Sr<sub>2</sub>PtZn in #38 | r2SCAN meta-GGA | near-Fermi-level density of states (DOS, window half-width ≈ 0.2 eV) 0.531 states/eV per atom | mean Fermi speed 4.691 10⁵ m/s
CmPd3 in Pm-3m | OFR2 (remark: not the ground state) | net magnetization 1.73 μB/atom
beta-MoGe<sub>2</sub>, Ag on the Ge site, substitution level 1/18 | rVV10 | near-Fermi-level density of states (DOS, window half-width ≈ 0.4 eV) 0.384 states/eV per atom
As<sub>2</sub>SSe<sub>2</sub> in #166, neutral interstitial Li, simulation box of 35 atoms | PBEsol+D3 | theoretical largest energy gap near the Fermi level 0.433 eV | theoretical gap between the highest occupied and lowest unoccupied levels 0.000 eV; vs lab value: undoped As2SSe2 (amorphous): optical gap = 1.94 eV
matlockite-type BaFCl in #129 | SevenNet-l3i5 (machine-learned potential) | atomic volume 24.3 Å³/atom; vs lab value: volume = 23.56 Å³/atom (diffraction)
La<sub>2</sub>NbO<sub>5</sub> in #87, Fe on the Nb site, substitution level 1/4 | EV93 | total spin moment m<sub>s</sub> of the cell 3.001 μB | highest spin magnetic moment among all atomic sites 2.460 μB
SrZnOTe in #186, (11-20) slab, 4.2 Å slab | HISS | electron affinity 1.92 eV
Zr<sub>2</sub>ZnN in #166, (11-20) slab, 9.8 Å slab | DFT (PBEsol) | near-Fermi-level density of states (DOS, window half-width ≈ 0.2 eV) 0.589 states/eV per atom
Cd<sub>4</sub>ZnS<sub>5</sub> in #160, (11-20) slab, 4.0 Å slab | HISS | ionization potential 6.99 eV
Li<sub>2</sub>CaMgBr<sub>6</sub> in #146 | DFT (PBEsol) | atomic volume 25.3 Å³/atom
Y6FeIn2 in P-62m, neutral In vacancy, 27-atom cell, from the pure elements | HSE06 hybrid DFT (remark: doubtful: it includes the strain energy of another functional's geometry) | E<sub>form</sub> 3.00 eV
Bi<sub>8</sub>SeS<sub>5</sub> in #12 | r2SCAN+D3(BJ) (remark: doubtful: it includes the strain energy of another functional's geometry) | E<sub>f</sub> -0.30 eV per atom
MgV<sub>2</sub>O<sub>6</sub> in #15, (001) slab, 8.1 Å slab | SevenNet-l3i5 (machine-learned potential) | surface energy 0.69 J/m²
In<sub>3</sub>GaAsSb<sub>3</sub> in #160, Pb on the In site (next to 3 As and 1 Sb), substitution level 1/12 | r2SCAN meta-GGA | unit-cell edge length a 4.517 Å | c 44.00 Å | average nearest-neighbor distance at the 4-coordinate dopant site 2.864 Å | relative change in volume per atom 1.387 %
Cr<sub>4</sub>Al in #87, (110) slab, 4.5 Å slab | PBEsol+SOC (remark: doubtful) | vacuum work function 4.02 eV
AgCl4 in C2/m | r2SCAN+rVV10 | E<sub>f</sub> -0.34 eV per atom